With DFT-LDA, we obtain for YbFe2Ge2 (I4/mmm) (ferromagnetic order) a net magnetic moment of 0.6 μB per atom.
Calculations on TaNbW2 (Fm-3m) with r²SCAN yield a volume of 17 Å³ per atom.
With GGA-PBEsol, we obtain for CuCoRhF6 (P312) (magnetic ordering: 120° spiral) a net magnetic moment of 0.0 μB per atom.
Calculations on NiCu6 (C2/m) with GGA-PBEsol yield a volume of 11 Å³ per atom.
Calculations on MgHf4Co5 (P4/mmm) with GGA-PBEsol yield a volume of 15 Å³ per atom.
With GGA-PBEsol, we obtain for tetragonal tungstic oxide (P4/ncc) (uniaxially strained by -0.75% along [001]) a volume of 14 Å³ per atom. Measurements on unstrained WO3 (P4/ncc) find a volume of 13.74 Å³/atom (diffraction).
With r²SCAN, we obtain for CuVAl (I4mm) a density of states within about 0.2 eV of the Fermi level of 0.526 states/eV per atom and a mean Fermi velocity of 3.465 10⁵ m/s.
Calculations on CdZnO2 (P3m1) (uniaxially strained by -0.5% along [1-100]) with HSE yield a calculated band gap of 1.3 eV.
With r²SCAN, we obtain for Ca5B3O9F (Cm) ([100]–[010] shear strain: +6.75%) an onset of strong absorption (10 per μm) of 6.807 eV, a reflectance at 589 nm of 6.669 %, a refractive index at 589 nm of 1.696, an extinction coefficient at 589 nm of 0.000, a refractive index at 193 nm of 2.069 and an extinction coefficient at 193 nm of 0.092.
Calculations on In2Tl2Al3Sb7 (R3m) with PET-OMat-S (machine-learned potential) yield a volume of 34 Å³ per atom.
With PBEsol+SOC, we obtain for Mo6AlSi (P4/mmm) a density of states within about 0.2 eV of the Fermi level of 0.856 states/eV per atom.
Calculations on C5H13Cl3N2Cd (P2_1) with HSE06+D3 yield a mean distance from the Cd site to its 5 nearest neighbours of 2.473 Å.
With r2SCAN+D3(BJ), we obtain for ZnS2C2Se6F6 (R-3) a lattice constant a of 6.030 Å, a lattice constant c of 31.66 Å, a density of 3.704 g/cm³, a mean distance to the nearest neighbour of 1.902 Å, a shortest distance from S to its first shell of neighbours of 1.836 Å and a longest distance from S to its first shell of neighbours of 1.836 Å.
Calculations on Cd3Zn3SeTe5 (P2/m) with DFT-LDA yield a formation energy of -0.2 eV per atom.
Calculations on In8AlGaAs10 (Cm) (+1% uniaxial strain along [010]) with r²SCAN yield a lattice constant a of 7.344 Å, a lattice constant b of 21.50 Å, a lattice constant c of 7.344 Å, a density of 5.352 g/cm³, a mean distance to the nearest neighbour of 2.570 Å and a shortest distance from As to its first shell of neighbours of 2.465 Å.
Calculations on Os4Rh5 (I4/mmm) with LDA (VWN) yield a density of states within about 0.2 eV of the Fermi level of 0.823 states/eV per atom.
With GGA-PBEsol, we obtain for K3NbO4 (I-42m) a static dielectric constant of 6.
Calculations on V5WRu4 (P4/mmm) with MACE-MPA-0 (machine-learned potential) (remark: without LO-TO splitting) yield a highest zone-center phonon frequency of 305 cm⁻¹.
Calculations on hcp Cu (P63/mmc) (+1.5% biaxial strain in the (0001) plane) with GGA-PBEsol yield a volume of 12 Å³ per atom. In experiments on unstrained Cu (Fm-3m), the volume is 11.79 Å³/atom (293 K, diffraction).
Calculations on Pt4S5Te3 (Pm) with r2SCAN+D3(BJ) yield a lattice constant a of 6.448 Å, a lattice constant b of 3.740 Å, a density of 8.798 g/cm³, a mean distance to the nearest neighbour of 2.466 Å and a β of the conventional cell of 91.48 °.
Calculations on Ba6FeCoC8 (P-1) with AM05 yield a net magnetic moment of 0.1 μB per atom.
Calculations on Sr4MgO5 (I4/mmm) with r²SCAN yield a mean electron effective mass of 0.59 electron masses.
Calculations on rock-salt BaO (Fm-3m) with AM05 yield a bulk modulus of 75 GPa. In the lab, BaO (Fm-3m) shows a bulk modulus of 72 GPa (rock salt, 280 K, adiabatic, Hill average of single-crystal constants, ultrasonic pulse).
Calculations on ScBiO3 (C2/m) with N12 yield a volume of 14 Å³ per atom. In the lab, ScBiO3 (C2) shows a volume of 13.73 Å³/atom (diffraction).
Calculations on VRuCoSi3 (Pmm2) with PET-OMat-S (machine-learned potential) yield a bulk modulus of 169 GPa.
With GGA-PBEsol, we obtain for Ti6C2O (P42/mnm) a volume of 12 Å³ per atom.
Calculations on KVCl6 (F-43m) with r²SCAN yield a formation energy of -1.5 eV per atom.
With GGA-PBEsol, we obtain for Mg2Zn2Se3Te (P3m1) a volume of 26 Å³ per atom.
Calculations on Ta3W6Mo2 (C2/m) with GGA-PBEsol (remark: without LO-TO splitting) yield a highest zone-center phonon frequency of 239 cm⁻¹.
Calculations on YHg2Al2 (I4/mmm) with GAM yield a density of states within about 0.2 eV of the Fermi level of 0.357 states/eV per atom.
With BEEF-vdW, we obtain for V2OF5 (C2) (ε_biax = -3.6% in the (001) plane) a net magnetic moment of 0.4 μB per atom.
Calculations on Zr2PdS6 (P-1) (in the Ti2PdS6 lattice) with r2SCAN+D3(BJ) yield a calculated band gap of 0.3 eV.